DFT results

When B2 RhAl is calculated with r2SCAN+SOC, the calculated band gap E<sub>g</sub> is 0.00 eV.
We ran MACE-MPA-0 (machine-learned potential) on Y6C3Se2S [C2/m] (at 3 GPa) and found that its atomic volume is 19.3 Å^3/atom.
We ran GGA-PBEsol on As2 Cs1 F8 Rb1 [C2, No. 5] and found that its conduction-band effective mass is 1.60 m0.
We ran mBEEF on N4 Ti2 W1 Zr1 [Pmm2, No. 25] (remark: doubtful: it includes the strain energy of another functional's geometry) and found that its E<sub>form</sub> is -1.31 eV/atom.
When Mg1 O1 Se1 [P2<sub>1</sub>3, No. 198] is calculated with GGA-PBEsol (remark: doubtful), the conduction-band effective mass is 1.06 m0.
We ran GGA-PBEsol on Mg2SnGeAs4 [I-4] (on the lattice of Cd2SnGeAs4) (remark: without LO-TO splitting) and found that its highest Γ-point phonon frequency is 287 cm⁻¹.
When Fe2 Mn1 N1 Zn1 [P4/mmm, No. 123] (under biaxial strain of +2% in the (110) plane, other dimensions fixed) is calculated with HSE, the magnetic moment per atom is 1.74 μ_B/atom.
In experiments on C (Fd-3m), the volume is 5.67 Å³/atom (diffraction). We ran LDA on C [Fd-3m] and found that its atomic volume is 5.5 Å^3/atom.
We ran r2SCAN+D4+SOC on Cd2 Cs1 P2 Rb1 [P4mm, No. 99] ((001) in-plane biaxial strain of -1.6%) and found that its calculated minimum direct energy gap is 1.011 eV.
When Pb5ZnSe2Te4 [P3m1] is calculated with PET-OMAD-S (machine-learned potential), the E<sub>form</sub> is -0.23 eV/atom.
We ran r2SCAN+D3(BJ)-ATM on Bi1 La3 O3 [C2/m, No. 12] and found that its atomic volume is 22.3 Å^3/atom.
When Mg4 O3 S5 [R3, No. 146] is calculated with MACE-MPA-0+D3(BJ) (machine-learned potential), the E<sub>form</sub> is -1.42 eV/atom.